Compound; Space group; System; Functional; Remark; Result; observed
AgSc₂CSn; P4/mmm; -; r²SCAN; -; bulk modulus 103 GPa; -
C₁₀H₈BrN₃O₂; P2₁/m; (001) plane strained biaxially by +1%; rVV10; -; computed band gap 2.2 eV; -
Mg₂Zn₅STe₆; Cm; -; vdW-DF-cx; -; mean electron effective mass 0.13 m_e; -
NaYSSe; R3m; applied [0001]–[1-100] shear of +4.5%; mBJ; -; computed smallest direct gap 3.546 eV; -
SiGe7; P-4m2; +1.5% uniaxial strain along [001]; rSCAN; -; computed smallest direct gap 0.615 eV; -
Pb3Zn3Se4Te2; P3m1; -; AM05; -; volume 33 Å³/atom; -
MoPt₂; Immm; 4 GPa; PBEsol; -; computed band gap 0.0 eV; -
ZrTiPd2Cu2Al2; P-4m2; +1.5% uniaxial strain along [001]; r²SCAN; -; volume 15 Å³/atom; -
BaTa₄C₆; P4/mmm; +1% [110] uniaxial strain; r²SCAN; -; mean transverse strain -0.427 %; -
AsSeBr; P6₃mc; -; r²SCAN+D4; -; computed smallest direct gap 1.440 eV; -
Zn₃SnHg₂S₆; P1; -; PBEsol; doubtful; hole mass (harmonic mean over directions) 1.323 m_e; -
Ni₃Zn₃Ga₂; Pmmm; -; PBEsol; -; lowest optical phonon at the zone centre (negative if imaginary) 104.2 cm⁻¹; -
AuCu I; -; +1.6% [110] uniaxial strain, lateral dimensions fixed; r²SCAN; -; "density of states within about 0.2 eV of the Fermi level 0.292 states/eV per atom; energy relative to the unstrained cell 2.260 meV/atom; uniaxial stress, positive in tension 2.995 GPa"; -
BaNa₂HfSe₄; I-42m; -; PBEsol; without LO-TO splitting; highest zone-center phonon frequency 234 cm-1; -
SnGe₄Si₇; P3m1; (0001) plane strained biaxially by +1.5%; B1WC; -; computed smallest direct gap 0.711 eV; -
B1 YN; -; -; WC; -; volume 14 Å³/atom; volume 14.65 Å³/atom (diffraction)
HfSi₅N₈; I-4; (001) plane strained biaxially by +3%; PBEsol; -; volume 11 Å³/atom; -
Ge₃SeTe₂; I4/mmm; -; HSEsol; -; "computed smallest direct gap 0.398 eV; median energy of the optical transitions 1.571 eV"; -
α-Ta2C; P-3m1; -4.5% biaxial strain in the (10-10) plane; r²SCAN; doubtful; mean Fermi velocity 4.512 10⁵ m/s; -
TiSiC₂; P6₃mc; +1.5% [11-20] uniaxial strain; PBEsol; -; mean electron effective mass 0.66 m_e; -
VWS₃Se; P3m1; -; r²SCAN+D3(BJ)-ATM; -; net magnetic moment 0.2 μB/atom; -
N; C222₁; 0.5 GPa; r²SCAN+D4; -; computed smallest direct gap 7.938 eV; N2 (Pa-3): optical gap 8.5 eV (film, 6 K, VUV absorption)
Zn₃Bi₂; P-3m1; -; r²SCAN; -; density of states within about 0.2 eV of the Fermi level 0.326 states/eV per atom; -
TiNbMo₂O₆; R3; 2.5 GPa; r²SCAN; -; change in volume -1.282 %; -